First-principles data

Crystal; Symmetry; Case; observed; Theory; Remark; Result
Fe2ZrO4; No. 82; -; -; r²SCAN; -; magnetic moment 0.0 μB/atom
MnNb2S4; P-3m1; -; -; r²SCAN+rVV10; -; bulk elastic modulus 68 GPa
AgMo2O2(PO4)(P2O7); No. 14; -; -; r²SCAN+U; -; "theoretical density 3.98 g/cm^3; energy above the convex hull of competing phases -6 meV atom⁻¹"
CdAlSiAs3; No. 122; -; -; HSE06; -; enthalpy of formation -0.3 eV/atom
YBiIn2O6; No. 11; -; -; r²SCAN+rVV10; -; cell volume per atom 13 Å³ per atom
Nb7C2; No. 12; -; -; r²SCAN; -; enthalpy of formation -0.3 eV/atom
MgZn2Se3; Cmc21; (110) surface; -; r²SCAN; -; surface energy 0.4 J/m²
HgCdTe2; No. 166; -; -; r²SCAN+rVV10; -; cell volume per atom 28 Å³ per atom
HgInSbTe; R3m; -; -; r²SCAN+rVV10; -; cell volume per atom 35 Å³ per atom
NbCoGe; No. 129; -; -; PBEsol; -; bulk elastic modulus 212 GPa
WZn3As4; No. 2; -; -; r²SCAN+rVV10; -; cell volume per atom 19 Å³ per atom
Y2MgCo5Ni4; No. 160; -; -; PBEsol; the magnetic order is undecided; magnetic moment 0.0 μB/atom
silicon(IV) oxide (SiO2); No. 152; (10-11) surface; surface energy 0.5 J/m² (quartz, single crystal, (10-11) face); r²SCAN+rVV10; -; surface energy 1.4 J/m²
Ti4MnGa3; No. 123; -; -; r²SCAN; -; cell volume per atom 16 Å³ per atom
CuNiFeKrS4; No. 1; -; -; r²SCAN+rVV10; -; enthalpy of formation -0.4 eV/atom
Fe2TiO5; Cc; -; Fe2TiO5 (alloy, Cmcm): smallest direct gap 2.16 eV (diffuse reflectance); r²SCAN+U; -; computed minimum vertical gap between the valence and conduction bands 2.45 eV
La2MgGeO6; No. 43; -; -; HSE06; -; computed band-gap energy 5.2 eV
YAuF6; No. 5; -; -; r²SCAN; -; magnetic moment 0.0 μB/atom
LiCa3OsO6; No. 167; -; ordered moment 2.2 μB (for Os, neutron powder diffraction); HSE06; -; "highest magnetic moment on any atom 1.39 μB; volume magnetization μ_0M 0.00 T; E(lowest non-FM order) − E(FM) -28 meV per magnetic atom"
Ni2WO5; No. 2; -; -; r²SCAN+U; -; magnetic moment 0.0 μB/atom
CrFeB8; No. 14; -; -; r²SCAN; -; "shear modulus μ 244 GPa; E 562 GPa"
ScIrH6; No. 166; -; -; r²SCAN; -; magnetic moment 0.0 μB/atom
Ga3Al2N5; No. 4; -; Al0.4Ga0.6N (alloy, wurtzite, P63mc): band gap 4.22 eV (film, 295 K, optical transmission); r²SCAN; -; computed band-gap energy 3.3 eV
Mn3CoPd2; P4/mmm; transition: Curie; -; r²SCAN linear response; -; "mean-field Curie temperature from linear-response theory 1217 K; linear-response Curie–Weiss temperature Θ_CW 507 K"